yttrium monosulphide, slab model of the (001) surface, thickness ≈ 11 Å, La substituted for the outermost Y | DFT (PBEsol) | E_vac − EF 2.11 eV
magnesium metasilicate (C2/m, No. 12) | WC (remark: doubtful) | harmonic mean of the directional hole effective masses 8.820 m0
Zn₃CdCl₈ (R3̄m, No. 166), 2D form, 2-layer slab | HSE06@PBE | conduction band minimum below the vacuum level 3.18 eV
vacancy-ordered double perovskite rubidium hexaiodoplatinate(IV) | DFT (PBEsol) | theoretical largest spacing between adjacent energy levels near the Fermi level 0.237 eV | theoretical ε(lowest unoccupied) − ε(highest occupied) 0.237 eV; vs measured: band gap 1.33 eV (powder)
Nb₂VCN₂ (I4/mmm, No. 139) | PET-OMat-S (machine-learned potential) | bulk modulus B 262 GPa
(001) scheelite-type AgO₄I surface, d_slab = 8.8 Å | DFT (PBEsol) (remark: doubtful) | E_vac − EF 7.12 eV
titanium monoaluminide (P3̄m1, No. 164) | r2SCAN meta-GGA | density of states within about 0.4 eV of the Fermi energy 0.729 states/eV per atom
(112̄0) MgCdSe₂ surface (R3m, No. 160), d_slab = 8.6 Å | PBE+D3(BJ) (remark: doubtful: it includes the strain energy of another functional's geometry) | surface energy 0.58 J/m^2
SnPt2S2Te2Se2, sheet | LAK | enthalpy of mixing from the two-dimensional end members SnPt₂S₂Se₄ and SnPt₂S₂Te₄ of the same structure type 3.469 meV/atom
zinc-blende SiGe (F-43m) | GFN1-xTB (tight binding) | atomic volume 23.1 A^3/atom
WSeTe, P replacing Se (PSe) in a sheet, substituted fraction x = 1/12 | r2SCAN meta-GGA (remark: doubtful) | ionization energy 5.41 eV
ScAlN2 (P4/mmm) | HSE03 (remark: doubtful: it includes the strain energy of another functional's geometry) | ΔH_mix relative to ScN (Fm3̄m) and AlN (Fm3̄m) 209.5 meV/atom